Calculated properties

crystal	symmetry	system	lab value	theory	remark	work function Φ [eV]
CN$_5$Ti$_6$	C2/m	(100) face, t$_{film}$ = 4.5 Å	-	PBE	-	3.15
iron rhodium	-	(110)-oriented film, thickness t ≈ 10 Å	-	PBE	-	4.82
ordered Hf$_{0.5}$Zr$_{0.5}$C	R$\bar{3}$m	(10$\bar{1}$0) face, t$_{film}$ = 4.7 Å	-	PBE	-	3.88
CdHf$_4$Pt	C2/m	(100) face, t$_{film}$ = 11.5 Å	-	PBEsol	-	4.20
SnTaTe$_4$	P2/m	2D sheet, 2L	-	LDA	-	5.32
LaC2	-	(110) film, about 14 Å thick, with Y for the outermost La	-	PBEsol	-	2.87
Bi$_2$Ni$_3$Sn$_2$	C2/m	(001) face, t$_{film}$ = 10.5 Å	-	vdW-DF	-	3.99
Cu3Se2	P-421m	(100) surface, 9.4 Å film	-	r2SCAN+D3(BJ)	-	5.64
Hf4CN2	I-4m2	(100) surface, 9.0 Å film	-	PBEsol	-	3.08
AlCu	-	(100)-oriented film, thickness of about 9 Å, with substitution of the outermost Al by Ni	-	PBEsol	-	4.57
1T-tantalum disulfide	-	2D sheet, 2L	TaS2 (P-3m1): work function 5.2 eV	LDA	-	5.35
monoclinic niobium ditelluride	-	(010) face, t$_{film}$ = 3.6 Å	-	PBE	-	4.91
VSnSe4	C2/m	sheet, 2 layers	-	LDA	doubtful	5.67
CoTi	-	(110)-oriented film, thickness t ≈ 8 Å	-	PBE	-	4.09
titanium	-	(11$\bar{2}$0)-oriented film, thickness t ≈ 7 Å	-	optB86b-vdW	-	3.37
PtZnZr$_4$	C2/m	(100) face, t$_{film}$ = 16.3 Å	-	LDA	-	3.46
ε-Cu3Sn	Pmmn	(100) surface, 6.4 Å film	-	r2SCAN	-	4.65
ordered Mg$_{0.75}$Cd$_{0.25}$	-	(10$\bar{1}$1)-oriented film, thickness of about 7 Å, with substitution of the outermost Cd by Au	-	PBEsol	-	3.79
orthorhombic copper germanium selenide	-	(010) face, t$_{film}$ = 5.9 Å	-	PBE	-	4.88
PdAsSe	-	(110) film, about 9 Å thick, with S for the outermost Se	-	r2SCAN	-	5.24
orthorhombic palladium monogermanide	-	(010) face, t$_{film}$ = 3.5 Å	-	PBEsol	-	4.79
Al$_3$Cu$_2$	R$\bar{3}$m	(10$\bar{1}$1) face, t$_{film}$ = 9.8 Å	-	r2SCAN	-	4.29
hcp strontium	P6$_3$/mmc	(10$\bar{1}$0) face, t$_{film}$ = 14.5 Å	Sr (fcc, Fm-3m): work function 2.59 eV	optB86b-vdW	-	2.70
rubidium graphite	P6/mmm	(10$\bar{1}$0) face, t$_{film}$ = 4.3 Å	-	PBE	-	4.25